DFT results

At the PET-OMat-S (machine-learned potential) level, the GaBAs2 (11-20) surface (P3m1, no. 156) (3.7 Å slab) shows a surface energy γ of 0.3 J m⁻².
At the HSE06@PBE level, the (11-20) surface of AlBNP (P3m1) (6.3 Å film) shows a computed smallest valence-to-conduction band gap at the same k-point of 2.755 eV.
According to HSE06, the α-rubidium tetrafluoroaluminate (100) surface (P4/mbm, no. 127) (10.4 Å slab) has a computed bandgap energy of 7.9 eV.
At the r2SCAN+rVV10 level, the hcp technetium (10-10) surface (P6_3/mmc, no. 194) (7.1 Å slab) (remark: doubtful: it includes the strain energy of another functional's geometry) shows a surface energy γ of 3.1 J m⁻².
According to HSEsol, Al3InAsSb3 (R3m, no. 160) has a computed bandgap energy of 1.1 eV.
At the LDA level, the Cd3MgZn2O6 (10-10) surface (P31m, no. 157) (15.2 Å slab) shows an ionization potential of 5.8 eV.
According to PBE, an As_Ga[0] center in cubic gallium arsenide (32 atoms/cell) has an average outward displacement of the defect's nearest neighbors of 0.125 angstrom and a largest displacement of a host atom of 0.125 angstrom.
At the PBE+D3(BJ) level, Hf3SnSe8 (P-3m1) shows a density of electronic states g(E) within roughly 0.4 eV on either side of the Fermi level of 0.173 states/eV per atom.
According to PBE, the MnP-type nickel monosilicide (100) surface (10.4 Å slab) has a workfunction of 4.8 eV. When NiSi (Pnma) is measured, the work function is 4.82 eV.
According to mBJ, a V_Ge[0] center in ordered Ge1.5Si1.5N4 (P-6, no. 174) (28 atoms/cell) has a net spin magnetisation per cell of 4 μB and a maximum local spin moment of 0.614 μB.
At the PBE+D3(BJ) level, InBr3 (C2/m) shows a computed smallest valence-to-conduction band gap at the same k-point of 2.497 eV.
According to PBE, Ba2ZrTiO6 (P4/mmm, no. 123) has a formation enthalpy of -3.2 eV atom⁻¹.
At the HSE06@PBE level, a two-dimensional crystal of bismuth telluroiodide (BiTeI) (P3m1, no. 156) (3-layer) shows a computed bandgap energy of 1.3 eV. In experiments on bulk BiTeI (trigonal polar layered, P3m1), the band gap is 0.36 eV (optical spectroscopy).
At the SCAN level, the rutile hafnium oxide (100) surface (12.1 Å slab) shows an ionization potential of 8.1 eV.
At the r2SCAN level, the ordered NiP0.5As0.5 (010) surface (C2/m, no. 12) (5.2 Å slab) shows a workfunction of 5.0 eV.
At the PBE level, a Rb_i[0] center in RbLi2CaSe4 (Cm, no. 8) (32 atoms/cell) shows a density of electronic states g(E) within roughly 0.4 eV on either side of the Fermi level of 0.105 states/eV per atom.